Simulation summary

Compound	Symmetry	System	experiment	Method	Remark	Result
orthorhombic MgSnTa2O8	Amm2	on the lattice of MgSnV2O8	-	DFT (PBE)	-	calculated electronic band gap 1.75 eV
tetragonal Ru4CoPtNi2	P4/mmm	-	-	MACE-MPA-0 (machine-learned potential)	-	minimum optical phonon frequency ω_min at the Γ point (imaginary modes negative) 103.8 1/cm
tetragonal Fe2CoNi	P4/mmm	-0.5% uniaxial strain along [001]	-	DFT-LDA	-	average transverse strain 0.200 %
hexagonal CsBa2AsCl2	P-6m2	+2.25% uniaxial strain along [11-20], other dimensions held	-	DFT (PBE)	without LO-TO splitting	highest Γ-point phonon frequency 156 1/cm
orthorhombic Sn7Si3	Imm2	+1% biaxial strain in the (001) plane	-	DFT (PBEsol)	-	atomic volume 24.1 Å3/atom
tetragonal CeCdCuO4	I4mm	+1.5% uniaxial strain along [110], other dimensions held	-	r2SCAN meta-GGA	-	DOS near EF (about ±0.2 eV) 0.123 states/eV per atom; strain energy 2.578 meV atom⁻¹; uniaxial stress (tension positive) 4.899 GPa
trigonal Mg6S5Se	P3m1	-1% biaxial strain in the (10-10) plane	-	DFT-LDA	-	hole conductivity effective mass (directional harmonic mean) 0.649 m0
hexagonal MgGa5	P-6m2	-	-	DFT-LDA	-	calculated electronic band gap 0.00 eV
tetragonal InAlSb2	P-4m2	at 2 GPa	-	DFT (PBE)	-	atomic volume 32.0 Å3/atom
tetragonal HfO2	P42/nmc	-	HfO2 (P21/c): volume 11.53 Å³/atom (diffraction)	CHGNet 0.3.0+D3(BJ) (machine-learned potential)	-	atomic volume 11.1 Å3/atom
rhombohedral LaYGa2O6	R32	+2% uniaxial strain along [0001], other dimensions held	-	DFT (PBEsol)	-	mean NN distance 2.044 Å; minimum first-shell distance around La 2.356 Å; longest La bond length in the first coordination shell 2.356 Å
orthorhombic InBAsP	Pmn21	-2.4% biaxial strain in the (001) plane	-	DFT (PBEsol)	-	longest In bond length in the first coordination shell 2.600 Å; strain component in the direction normal to (001) 1.973 %
orthorhombic LiCuB2C2	Imm2	+1.6% uniaxial strain along [001]	-	DFT (PBEsol)	-	atomic volume 8.1 Å3/atom
NaMgAs	P4/nmm	-2.25% biaxial strain in the (001) plane	-	DFT (PBEsol)	-	calculated electronic band gap 1.03 eV
Ga2ScAlO6	R-3	-	-	DFT (PBEsol)	-	hole conductivity effective mass (directional harmonic mean) 2.371 m0; shear modulus (VRH average) 100.0 GPa; Hill Young's modulus EH 253.5 GPa; single-crystal elastic constant C11 382.6 GPa; single-crystal elastic constant C12 145.9 GPa
CdMoCl6	R-3m	-	-	rev-vdW-DF2	-	ΔEf -0.97 eV atom⁻¹
hexagonal close-packed Li	-	-	-	RPBE	-	DOS near EF (about ±0.2 eV) 0.493 states/eV per atom; ⟨vF⟩ 7.909 10⁵ m/s
cubic Ni2AgSn	Fm-3m	-	-	DFT (PBE)	-	minimum optical phonon frequency ω_min at the Γ point (imaginary modes negative) 138.6 1/cm
trigonal InGaN2	P3m1	at 6 GPa	-	DFT-LDA	-	atomic volume 12.7 Å3/atom
tetragonal ZnIn2SiO6	I4/m	-	-	DFT-LDA	-	ΔEf -1.98 eV atom⁻¹
fcc Co	-	-	volume 11.13 Å³/atom (diffraction)	r2SCAN meta-GGA	-	atomic volume 10.8 Å3/atom
HfGeO4	Pmn21	+0.8% biaxial strain in the (001) plane	unstrained HfGeO4 (I41/a): volume 10.34 Å³/atom (diffraction)	DFT (PBEsol)	-	atomic volume 17.8 Å3/atom
GaInPSb	Pmm2	-	-	DFT (PBE)	-	atomic volume 28.1 Å3/atom
r-BN	R3m	-	-	GFN1-xTB (tight binding)	-	single-crystal elastic constant C33 10.46 GPa; single-crystal elastic constant C44 0.52 GPa
tetragonal TiSiO4	I-4	on the lattice of GeSiO4	-	DFT (PBE)	-	calculated smallest direct gap 4.479 eV
trigonal PbSiP2	P3m1	-	-	SevenNet-l3i5+D3(BJ) (machine-learned potential)	-	minimum optical phonon frequency ω_min at the Γ point (imaginary modes negative) 37.24 1/cm
rhombohedral Ni2Bi2S3Se3	R3	-	-	optB88-vdW	-	calculated electronic band gap 0.00 eV
orthorhombic Mg4CaO5	Immm	-	-	DFT (PBE)	doubtful; without LO-TO splitting	highest Γ-point phonon frequency 607 1/cm
monoclinic Ta2WCN2	Pm	-	-	SCAN	doubtful: it includes the strain energy of another functional's geometry	ΔEf -0.69 eV atom⁻¹
GaAlNSb	R3m	at 4 GPa	-	DFT (PBEsol)	-	calculated electronic band gap 0.00 eV
Mo3IrO8	R-3	-2.4% biaxial strain in the (0001) plane	-	DFT (PBE)	-	atomic volume 10.0 Å3/atom
orthorhombic AuFeOTe	Cmme	-0.75% biaxial strain in the (001) plane	-	DFT (PBE)	-	atomic volume 19.1 Å3/atom